Computed values

SevenNet-0 (machine-learned potential) gives corundum V<sub>2</sub>O<sub>3</sub> (space group R-3c) ((0001) plane strained biaxially by +0.75%) (remark: doubtful: it relaxed to a cell whose proportions differ from the given one's by over 8%) a volume of 10.8 Å3/atom. Experimentally, unstrained V2O3 (R-3c) has a volume of 9.91 Å³/atom (diffraction).
PET-OMat-S+D3(BJ) (machine-learned potential) gives Ga<sub>3</sub>AlN<sub>4</sub> (space group Cm) ((001) plane strained biaxially by +1%) a volume of 11.4 Å3/atom.
HSE06@PBE gives fluorite MgF2 (space group Fm-3m) a computed minimum direct energy gap of 8.958 eV. Experiment gives MgF2 (P42/mnm) a band gap of 12.2 eV.
GGA-PBE gives ε-FeSi (P = 12 GPa) a volume of 10.5 Å3/atom.
PET-OMAD-S (machine-learned potential) predicts that NbZr<sub>3</sub>O<sub>8</sub> (space group P-4m2) ((001) plane strained biaxially by -2%) has an E<sub>strained</sub> − E<sub>unstrained</sub> of 16.05 meV per atom and an average of the two in-plane principal stresses (tension taken as positive) of -11.83 GPa.
DFT-LDA predicts that Mo2Co (space group Fm-3m) (at 3 GPa) has a volume of 14.7 Å3/atom.
revPBE predicts that hcp Nb (remark: doubtful: it includes the strain energy of another functional's geometry) has an energy relative to the body-centred cubic (bcc) structure of 289.8 meV per atom.
GGA-PBE gives Ta<sub>4</sub>GeC<sub>3</sub> (space group P-43m) a formation energy per atom of 0.10 eV atom⁻¹.
GGA-PBE gives Cu (space group Fm-3m) a volume of 12.0 Å3/atom. Measurements on it find a volume of 11.58 Å³/atom (diffraction).
GGA-PBEsol gives TaSbSe<sub>5</sub> (space group I4mm) a crystal density of 3.708 g/cc, a mean nearest-neighbour (NN) spacing of 2.485 Å, a length of lattice vector a of 6.496 Å, a c-axis lattice parameter of 14.81 Å and a Se-site bond length averaged over the 2 nearest neighbours of 2.624 Å.
GGA-PBE gives Sr2NiTeO6 (space group I4/m) (+0.5% uniaxial strain along [001]) (remark: not the ground state) a largest local magnetic moment (spin contribution) of 1.550 μB, an E<sub>strained</sub> − E<sub>unstrained</sub> of 0.152 meV per atom and a uniaxial stress (+ tensile, − compressive) of 0.628 GPa.
r²SCAN predicts that ScAlN<sub>2</sub> (space group P3m1) (P = 5 GPa) has a volume of 12.0 Å3/atom.
Stillinger-Weber (force field) predicts that Cd5Zn2SSe6 (space group R3m) (+3% biaxial strain in the (10-10) plane) has a volume of 26.8 Å3/atom.
GGA-PBEsol predicts that NiAuIn (space group P63/mmc) (on the lattice of NiCoIn) has a N(E) within ~0.2 eV of E<sub>F</sub> of 0.403 states/eV per atom and a largest local magnetic moment (spin contribution) of 0.000 μB.
DFT-LDA gives PbMgSeTe (space group P3m1) (at 1.5 GPa) a computed minimum direct energy gap of 1.129 eV.
r²SCAN predicts that Si2GeO6 (space group C222) (+2% uniaxial strain along [100]) has a conduction-band effective mass of 0.53 m_e.